Calculated properties

DFT (PBEsol) gives rock-salt TaC (space group Fm-3m) (-0.75% uniaxial strain along [111]) an atomic volume of 10.9 Å^3/atom. In experiments on unstrained TaC (Fm-3m), the volume is 11.04 Å³/atom (diffraction).
DFT (PBE) gives W3Mo5N8 (space group P3m1) (at 6 GPa) a DOS near EF (about ±0.4 eV) of 0.377 states/eV per atom.
GW (G0W0@PBE) predicts that tetragonal PbSrTi2O6 (space group P4/mmm, #123) (at 20 GPa) has a theoretical Eg (direct) of 3.221 eV.
DFT (PBEsol) gives tetragonal Mn3Cu3ZnAl5 (space group P4mm, #99) (-1.6% uniaxial strain along [100]) a net spin moment of 0.54 μB per atom.
PET-MAD-S 1.6 (machine-learned potential) predicts that monoclinic In5AlP2As4 (space group Pm, #6) (remark: without LO-TO splitting) has a highest-frequency Γ mode without LO–TO splitting of 360 cm-1.
DFT (PBE) gives GaAl5P6 (space group Cm) an a-axis length of 14.43 Å, a lattice parameter b of 3.887 Å, a c-axis lattice parameter of 9.274 Å, a crystal density of 2.589 g cm⁻³, an average nearest-neighbor distance of 2.381 Å and an angle β between the conventional lattice vectors a and c of 105.7 °.
DFT-LDA gives tetragonal cupric oxide (space group P42/mmc, #131) (+1.5% biaxial strain in the (001) plane, other dimensions held) an average nearest-neighbor distance of 1.925 Å, a shortest Cu–neighbor distance in the first coordination shell of 1.925 Å and a maximum distance from Cu to its first-shell neighbors of 1.925 Å.
PET-OMat-S (machine-learned potential) gives rhombohedral SrLi4CTe (space group R3m, #160) an atomic volume of 18.1 Å^3/atom.
RPBE gives hexagonal Sn2N2S (space group P63/mmc, #194) a wavenumber of the lowest-lying optical phonon at the Brillouin zone centre (negative if imaginary) of -53.83 cm-1.
DFT (PBEsol) gives monoclinic Li4MgZnSiGeO8 (space group Pm, #6) a shortest Ge–neighbor distance in the first coordination shell of 1.762 Å and a maximum distance from Ge to its first-shell neighbors of 1.775 Å.
DFT (r2SCAN) gives hexagonal BaAgAs (space group P63/mmc, #194) (-1.5% biaxial strain in the (10-10) plane) a c-axis lattice parameter of 8.867 Å, a crystal density of 6.513 g cm⁻³, an average nearest-neighbor distance of 2.918 Å, a shortest Ba–neighbor distance in the first coordination shell of 3.450 Å, a maximum distance from Ba to its first-shell neighbors of 3.493 Å and an ε⊥ (normal to the (10-10) plane) of 0.840 %. In experiments on unstrained BaAgAs (P63/mmc), c = 8.896 Å (X-ray diffraction).
PBE+D3(BJ) predicts that rhombohedral InGaSSe (space group R3m, #160) (-1.5% uniaxial strain along [11-20]) has a me* of 0.13 m_e.
MACE-MPA-0 (machine-learned potential) gives Mg3ZnO4 (space group Cmmm) (+1.5% uniaxial strain along [100]) an atomic volume of 9.8 Å^3/atom.
DFT (PBEsol) predicts that tetragonal Ni3Ag4 (space group I4/mmm, #139) (on the lattice of Ni3Cu4) has a DOS near EF (about ±0.2 eV) of 0.733 states/eV per atom, a spin polarisation in the vicinity of the Fermi level of -41.05 % and a largest local magnetic moment (spin contribution) of 0.306 Bohr magnetons.
PBE+D3 gives rhombohedral InSbTe3 (space group R3m, #160) (remark: doubtful) a DOS near EF (about ±0.2 eV) of 0.169 states/eV per atom.
EAM (force field) predicts that Fe2PtNi (space group Cmmm) (+3% biaxial strain in the (010) plane) has a strain energy per atom of 3.634 meV per atom and a mean biaxial stress (tension positive) of 0.402 GPa.